First-principles data

## Pd5Au2Cu (space group I4/mmm, no. 139), neutral palladium antisite on the gold site, supercell size: 32 atoms
HSE06 hybrid DFT results
density of states within about 0.4 eV of the Fermi energy: 0.636 states/eV per atom

## chalcopyrite ZnSnP2, rhodium replacing zinc, site fraction 1/10
HSE06 hybrid DFT results
ΔE_sub: 1.37 eV

## Sc6HfZr (space group Pmm2)
MACE-MPA-0 (machine-learned potential) results
mean atomic volume: 23.3 Å³ per atom

## SrSn2Se3 (10-10) (space group P-3m1, no. 164), 3.7 Å thick layer
HSE06 hybrid DFT results
remark: doubtful: it includes the strain energy of another functional's geometry
specific surface energy: 0.36 J/m^2

## BaPt2Sb2 (110) (space group C2/m, no. 12), 19.1 Å thick layer
HSE06 hybrid DFT results
computed bandgap energy: 0.00 eV
measured: bulk BaPt2Sb2 (monoclinic variant of CaBe2Ge2 type, C2/m): band gap 0 eV (a metal, no gap)

## Ga2AlNP2 (space group Cm), neutral Ga vacancy (site 1 of 4), 36-atom cell, from the pure elements
r2SCAN-L results
remark: doubtful: it includes the strain energy of another functional's geometry
defect formation enthalpy ΔHf: 0.97 eV

## Sb6S4Se2Te3, sheet
GAM results
remark: doubtful
VBM depth below vacuum: 4.83 eV

## CuBiO3 (001) (space group P2_1/c, no. 14), 16.7 Å thick layer
r2SCAN+D3(BJ)-ATM results
specific surface energy: 0.51 J/m^2

## Fe3CoPt4 (space group P4/mmm), (110) surface, 7.6 Å film
WC results
density of states within about 0.2 eV of the Fermi energy: 1.138 states/eV per atom
spin polarisation in the vicinity of the Fermi level: -60.39 %
maximum spin magnetic moment on a single atom: 3.248 Bohr magnetons

## RbBS2 (10-11) (space group R-3c, no. 167), 11.2 Å thick layer
GGA-PBEsol results
specific surface energy: 0.16 J/m^2

## AgAl5 (space group P-3m1, no. 164), silicon replacing aluminum (site 1 of 3), site fraction 1/20
GGA-PBEsol results
density of states within about 0.4 eV of the Fermi energy: 0.391 states/eV per atom

## Zr4RhGe (space group I422, no. 97), tin replacing germanium, site fraction 1/4
r2SCAN meta-GGA results
lattice constant a: 6.661 Å
c-axis lattice parameter: 5.466 Å
mean dopant–neighbour distance over the 10 closest atoms: 2.900 Å
volumetric strain based on volume per atom: 1.969 %

## ThZn4 (100) (space group I4/mmm, no. 139), 8.4 Å thick layer
HSE06 hybrid DFT results
vacuum work function: 3.96 eV

## Mo (space group Im-3m)
DFT-LDA results
density of states within about 0.4 eV of the Fermi energy: 0.701 states/eV per atom

## Zr2PdNi3In2 (space group P-4m2, no. 115), titanium replacing zirconium, site fraction 1/8
HSE06 hybrid DFT results
ΔE_sub: 0.48 eV

## AsP (space group R-3m, no. 166), sheet, 1 monolayer
HSEsol results
computed bandgap energy: 2.50 eV
measured: bulk AsP (alloy, Cmce): band gap 0.23 eV (FTIR absorption)